Calculated properties

formula	symmetry	system	method	result	measured
RaRhCuH6	P312, No. 149	-	DFT (r2SCAN)	V/N 12.0 Å³ per atom	-
Al2GeTe	I-42d, No. 122	-	r2SCAN+rVV10	elastic shear modulus 33 GPa; E 82 GPa	-
Cu3WO5	P2_1/m, No. 11	-	r2SCAN+U	formation energy -1.21 eV/atom	-
CoAgSnGe2	P3121	-	DFT (r2SCAN)	formation energy 0.16 eV/atom	-
In2GaVO6	P-6m2, No. 187	-	DFT (r2SCAN)	elastic shear modulus 75 GPa; E 200 GPa	-
Li4Si3(BF4)4F12	R3, No. 146	-	DFT (r2SCAN)	formation energy -3.24 eV/atom	-
Ag2CdGeTe4	P-421m	-	r2SCAN+rVV10	magnetic moment per atom 0.00 μ_B/atom	-
BaFeCo8Si4	I4/mcm, No. 140	double counting: fixed, bands: pbesol, kelvin: 600	PBEsol+DMFT at 600 K with a fixed double counting, paramagnetic	energy gap from paramagnetic DMFT 0.0 eV; m*/m_DFT from DMFT 1.76; linear specific-heat coefficient γ (DMFT, per f.u.) 110.5 mJ/(mol K²); largest persistent on-site moment along one axis in the paramagnetic DMFT solution 0.79 Bohr magnetons; maximum instantaneous local moment along a single axis (DMFT) 1.91 Bohr magnetons	-
Cd2CoO4	Fddd	-	hybrid DFT (HSE06)	computed E_g^dir 2.51 eV	-
Mg3SbP	P63cm	-	HSE06+D3	computed E_g^dir 2.46 eV; theoretical density 3.11 g/cm3	-
AgSbTe	P2/c, No. 13	(111) surface	r2SCAN+rVV10	surface energy σ 0.33 J m⁻²	-
Co5Ni	P-3m1, No. 164	double counting: fixed, bands: r2scan, kelvin: 600	r2SCAN+DMFT at 600 K with a fixed double counting	magnetic-ion share of the DMFT DOS at the gap edge where that share is smaller (0 if gapless or if a wide band sets the gap) 0.00 %	-
C-type La2O3	-	-	DFT (r2SCAN)	magnetic moment per atom 0.00 μ_B/atom	-
Na4Cu2NiF10	P2_1/c, No. 14	-	a learned potential, on a structure that the potential relaxed and DFT didn't	volume of the MLFF-optimized structure without DFT optimization 11.85 Å³ per atom; E_f (MLIP energy and geometry, not DFT-relaxed) -2.474 eV/atom; ML-potential decomposition energy (negative if stable, structure relaxed by the potential and not by DFT) 12 meV atom⁻¹	-
KMn2F6	Fm-3m, No. 225	-	r2SCAN+U	magnetic moment per atom 1.00 μ_B/atom	-
GeSbBr8	P4_2/nnm, No. 134	-	r2SCAN+rVV10	theoretical density 3.78 g/cm3; decomposition energy (negative if stable) 91 meV atom⁻¹; atomization energy per atom 2.38 eV/atom; N(E_F) 0.03 per eV per atom	-
TiWN3	R-3, No. 148	no spin	DFT (r2SCAN)	V/N 10.7 Å³ per atom	-
MnZrO3	P6_3cm, No. 185	-	r2SCAN+U	formation energy -3.08 eV/atom	-
ZrO2	C2/c	no spin	DFT (r2SCAN)	computed E_g^dir 4.74 eV	ZrO2 (monoclinic, P21/c): smallest direct gap 5.3 eV (electron energy loss spectroscopy)
CoFe3Te4	P2/m	-	DFT (r2SCAN)	theoretical density 7.38 g/cm3; decomposition energy (negative if stable) 174 meV atom⁻¹; atomization energy per atom 3.45 eV/atom; N(E_F) 0.45 per eV per atom	-
SrCu3O3	I-4m2, No. 119	-	DFT (r2SCAN)	V/N 15.1 Å³ per atom	-
Y4CoPd3Sb4	P-43m, No. 215	-	r2SCAN+rVV10	elastic shear modulus 50 GPa; E 127 GPa	-
ThCuSbSe	P2_1/c, No. 14	-	DFT (r2SCAN)	magnetic moment per atom 0.00 μ_B/atom	-
lacunar spinel GaV4S8	F-43m, No. 216	double counting: fixed, bands: pbesol, kelvin: 600	PBEsol+DMFT at 600 K with a fixed double counting, paramagnetic	energy gap from paramagnetic DMFT 0.0 eV; m*/m_DFT from DMFT 1.64; linear specific-heat coefficient γ (DMFT, per f.u.) 32.2 mJ/(mol K²); largest persistent on-site moment along one axis in the paramagnetic DMFT solution 0.53 Bohr magnetons; maximum instantaneous local moment along a single axis (DMFT) 1.88 Bohr magnetons	GaV4S8 (F-43m): band gap 0.2 eV (single crystal, 300 K, extrapolation of the optical conductivity edge)